* MgCd5S2Te4 (P3m1), at 1.5 GPa: HSE06 calculated electronic band gap 1.1 eV
* AgGaSe2O8 (C2/m), -3% biaxial strain in the (001) plane: TASK calculated electronic band gap 2.8 eV
* NiCo$_{2}$Sn$_{2}$ (No. 187): PBEsol (remark: not the ground state) calculated electronic band gap 0.0 eV
* ordered Hf$_{0.5}$Zr$_{0.25}$Ti$_{0.25}$SSe (No. 12): r²SCAN+rVV10 calculated electronic band gap 0.5 eV
* ordered CaS$_{0.5}$Se$_{0.5}$ (No. 123), (001)-plane biaxial strain: +1.5%: HSE06 calculated electronic band gap 3.3 eV
* geikielite (magnesium metatitanate): r²SCAN0 calculated electronic band gap 6.3 eV; vs measured: band gap = 3.7 eV (geikielite)
* MoB2 (P63/mmc): PBEsol calculated electronic band gap 0.0 eV; vs measured: MoB2 (hexagonal, P6/mmm): band gap = 0 eV (metallic, no gap)
* RuGa$_{2}$ (No. 70), pressure: 6 GPa: MGGAC calculated electronic band gap 0.4 eV; vs measured: RuGa2 (Fddd) at ambient pressure: band gap = 0.42 eV (thermal gap)
* ordered Sb$_{2}$S$_{0.5}$Se$_{2.5}$ (No. 12): vdW-DF calculated electronic band gap 0.0 eV
* NbTi3C2N2 (I4/mmm), on the lattice of HfTi3C2N2: r²SCAN+D3(BJ) calculated electronic band gap 0.0 eV
* CsK$_{2}$F$_{3}$ (No. 164): HSE06 calculated electronic band gap 7.8 eV
* Rb₂AsCl₅ (I4mm), on the lattice of Rb2AsBr5: HSE06 calculated electronic band gap 4.3 eV
* NiCoGa2 (P4/mmm): HSE06 calculated electronic band gap 0.0 eV
* ordered Ba$_{0.75}$Ca$_{0.25}$ (No. 221), keeping the Ba$_{3}$Sr lattice: BEEF-vdW calculated electronic band gap 0.0 eV
* Ga2Al2PSb2As (C2): HSE06 calculated electronic band gap 1.5 eV
* Ag6TeO6 (R-3): TASK calculated electronic band gap 0.7 eV
* MnRh$_{2}$Al$_{3}$ (No. 123), keeping the MnCo$_{2}$Al$_{3}$ lattice: AM05 calculated electronic band gap 0.0 eV
* B$_{2}$PSb (No. 160), +1.5% uniaxial deformation along [0001]: TASK calculated electronic band gap 0.5 eV
* CuC$_{2}$P$_{3}$ (No. 63): HSE06+D3(BJ) (remark: doubtful: it relaxed to a cell whose proportions differ from the given one's by over 8%) calculated electronic band gap 0.0 eV
* NaTlS (No. 129), keeping the AgTlS lattice: DD-RSH-CAM calculated electronic band gap 2.0 eV
* KInCl$_{4}$ (No. 88): HSE06 calculated electronic band gap 5.0 eV
* Ba$_{3}$CdO$_{4}$ (No. 65), keeping the Ba$_{3}$SrO$_{4}$ lattice: HSE06 calculated electronic band gap 2.6 eV
* ordered Ta$_{0.5}$Nb$_{0.5}$Ni$_{2}$Al$_{3}$ (No. 139): PBEsol+SOC calculated electronic band gap 0.0 eV
* zinc tin phosphide (No. 115), (001)-plane biaxial strain: +0.8%: CAM-B3LYP calculated electronic band gap 3.7 eV; vs measured: unstrained ZnSnP2 (chalcopyrite, I-42d): band gap = 1.45 eV
* Ta$_{3}$Ru (No. 225): PBEsol+DMFT calculated electronic band gap 0.0 eV
* Tl$_{3}$In$_{2}$Cl$_{2}$Br$_{3}$ (No. 8), (001)-plane biaxial strain: +2.4%: HSE06 calculated electronic band gap 2.5 eV
* AuRhS$_{2}$ (No. 166): HSE06 calculated electronic band gap 1.7 eV
* ordered Ga$_{0.25}$Sc$_{0.25}$In$_{0.5}$N (No. 8), (100)-plane biaxial strain: -1%: DD-r²SCANH calculated electronic band gap 2.5 eV
* Pb2SeTe (R-3m), +3% biaxial strain in the (0001) plane: HSE06 calculated electronic band gap 0.7 eV; vs measured: unstrained PbSe0.5Te0.5 (alloy, Fm-3m): band gap = 0.3 eV (300 K, optical gap)
* double perovskite strontium aluminum tantalate, uniaxial strain ∥ [001]: +2.4%, transverse dimensions constant: HSE06 calculated electronic band gap 5.2 eV
* InAlN2 (Pmn21), +0.8% uniaxial strain along [010]: DD-r²SCANH calculated electronic band gap 2.5 eV; vs measured: Al0.5In0.5N (alloy, wurtzite, P63mc): optical gap = 2.56 eV (film, sputtered on sapphire, degenerate n-type 10^20-10^21 cm-3, Burstein-Moss shifted)
* RbZnSb (No. 187): SCAN calculated electronic band gap 0.4 eV